Calculated properties

| crystal | space group | theory | remark | mean atomic volume [Å³ per atom] | experiment |
|---|---|---|---|---|---|
| Mg5ZrTa3 | Imm2 | SG4 | - | 20 | - |
| As4O2Se3S | Cm | rev-vdW-DF2 | - | 20 | - |
| Cu2FeAlO4 | P-3m1 | PET-OMat-S (machine-learned potential) | - | 10 | - |
| ordered MgS0.5Se0.5 | Pmmn | GGA-PBEsol | - | 19 | - |
| HfTiNi2Si2 | Amm2 | SevenNet-l3i5 (machine-learned potential) | doubtful: it relaxed to a cell whose proportions differ from the given one's by over 8% | 14 | - |
| SrRh2B2 | Fddd | GGA-PBEsol | - | 15 | volume 15.02 Å³/atom (diffraction) |
| ScZr3Ru4 | R-3m | MACE-MPA-0 (machine-learned potential) | - | 17 | - |
| Zr2N2Se | P6_3/mmc | PET-OMat-S (machine-learned potential) | - | 15 | - |
| Pt8ZnIn5Ga2 | Amm2 | GGA-PBEsol | - | 16 | - |
| ordered In0.6Ga0.4P | I-4m2 | GGA-PBEsol | doubtful: it relaxed to a cell whose proportions differ from the given one's by over 8% | 23 | - |
| Rb2NbI6 | Fm-3m | GGA-PBEsol | - | 39 | - |
| As4Se3SBr4 | Cm | PET-OMat-S+D3(BJ) (machine-learned potential) | - | 26 | - |
| YGa4ScN6 | C2/m | PET-MAD-S 1.6 (machine-learned potential) | - | 11 | - |
| CuPtSb | Cmce | r²SCAN | - | 18 | - |
| Sc2SiGeO7 | Imma | SevenNet-l3i5 (machine-learned potential) | - | 10 | - |
| Hf4RhIn | P4/mmm | GGA-PBEsol | - | 20 | - |
| TaPtSi | P2_1/m | HSE | - | 15 | - |
| MnCo2Ni | P4/mmm | GGA-PBEsol | - | 10 | - |
| Ni2Si3 | P-4c2 | MACE-MPA-0 (machine-learned potential) | - | 13 | - |
| Li4OBrCl | Cmcm | vdW-DF3-opt2 | - | 14 | - |
| Nb4Co3 | P6/mmm | r²SCAN+rVV10 | - | 14 | - |
| Ba2Ca2SbBiS | I4mm | GGA-PBEsol | - | 35 | - |
| Hf4AlC2Se | P-6m2 | MACE-MPA-0 (machine-learned potential) | - | 16 | - |
| Ca2Ta2NiPd11 | I4/mmm | r²SCAN | - | 16 | - |